the chromium hafnium sulfide CrHfS$_2$ [Cmcm, No. 63] was studied in DFT (r2SCAN), where its net magnetic moment equals 0.00 μB/atom. Within DFT (r2SCAN), Y2VO4(AsO4) [I-4m2] is found to have a volume of 13.2 Å³/atom. Within r2SCAN+rVV10, the silver bismuth selenide AgBiSe$_2$ [R$\bar{3}$m, No. 166] is found to have a volume of 24.6 Å³/atom. Experimentally, AgBiSe2 (P-3m1) has a volume of 24.80 Å³/atom (diffraction). Within DFT (r2SCAN), SnTi$_6$BAs [P$\bar{6}$, No. 174] (spin polarization neglected) is found to have a formation energy of -0.66 eV/atom. Within DFT (r2SCAN), LiCa10In [I4/mmm] is found to have a volume of 38.4 Å³/atom. Within DFT (r2SCAN), Y4Se5S [Pmc21] is found to have a volume of 24.1 Å³/atom. Within r2SCAN+U, the iron chromium oxide Fe$_2$Cr$_3$O$_8$ [P6$_3$mc, No. 186] is found to have a formation energy of -2.03 eV/atom. the potassium nitride KN$_3$ [C2/m, No. 12] was studied in hybrid DFT (HSE06), where its calculated band gap equals 5.30 eV. Within DFT (r2SCAN), W$_2$ZnCuSr$_4$O$_{12}$ [P4/m, No. 83] is found to have a net magnetic moment of 0.00 μB/atom. CoO2 [Pna21] was studied in r2SCAN+U, where its calculated band gap equals 1.52 eV. Within DFT (r2SCAN), KAu$_4$Sn$_2$ intermetallic [I$\bar{4}$c2, No. 120] is found to have a volume of 23.6 Å³/atom. In experiments on it, the volume is 22.86 Å³/atom (diffraction). Within r2SCANh, the strontium lead titanium oxide Sr$_2$PbTiO$_6$ [I4/m, No. 87] is found to have a net magnetic moment of 0.00 μB/atom. Within r2SCAN+U, Fe$_3$F$_8$·2H$_2$O [C2/m, No. 12] is found to have a volume of 10.9 Å³/atom. In the lab, it shows a volume of 11.03 Å³/atom (diffraction). Hf6TcBi2 [P-62m] was studied in DFT (r2SCAN), where its net magnetic moment equals 0.00 μB/atom. Within r2SCAN0, CsCl-type CsBr [Pm$\bar{3}$m, No. 221] is found to have a formation energy of -2.09 eV/atom. Measurements on it find a formation enthalpy of -94.3 kcal/mol, or -2.04 eV/atom (CsCl type, 298 K). Within diffusion Monte Carlo on cohesion (with LDA's fixed nodes, against r2SCAN+rVV10), P$_4$Se$_3$ [R3, No. 146] is found to have a correction by diffusion Monte Carlo to the cohesive energy of -0.18 eV per atom. the lithium cobalt chromium oxide LiCo$_2$CrO$_4$ [P2/m, No. 10] was studied in r2SCAN+U, where its volume equals 9.1 Å³/atom. Within DD-r2SCANH with spin-orbit coupling, GaMgSe$_2$Br [P3m1, No. 156] is found to have a calculated band gap of 2.48 eV. Within DFT (PBE), the strontium lanthanum scandium oxide SrLaScO$_4$ [Cmc2$_1$, No. 36] is found to have a net magnetic moment of 0.00 μB/atom. NaVTeO6 [P1] (no spin) was studied in DFT (r2SCAN), where its density equals 3.92 g/cm³ and its cohesive energy equals 4.57 eV/atom. the chromium oxide CrO$_2$ [I$\bar{4}$2d, No. 122] was studied in DFT (r2SCAN), where its spin polarisation of a current along its best direction equals 0.0 %, its largest altermagnetic splitting equals 0.00 eV, its mean altermagnetic splitting equals 0.000 eV and its lead of the best altermagnetic order over the best other equals -105.4 meV per magnetic atom. Te$_2$Br [Cm, No. 8] was studied in r2SCAN+rVV10, where its net magnetic moment equals 0.00 μB/atom. V$_8$O$_7$F$_2$ [P$\bar{3}$m1, No. 164] was studied in r2SCAN+rVV10, where its largest atomic moment equals 2.12 μB, its magnetisation equals 0.00 T and its lead of parallel spins over the best other order equals -420 meV per magnetic atom. Within hybrid DFT (HSE06), WICl$_2$ [Amm2, No. 38] is found to have a net magnetic moment of 0.00 μB/atom.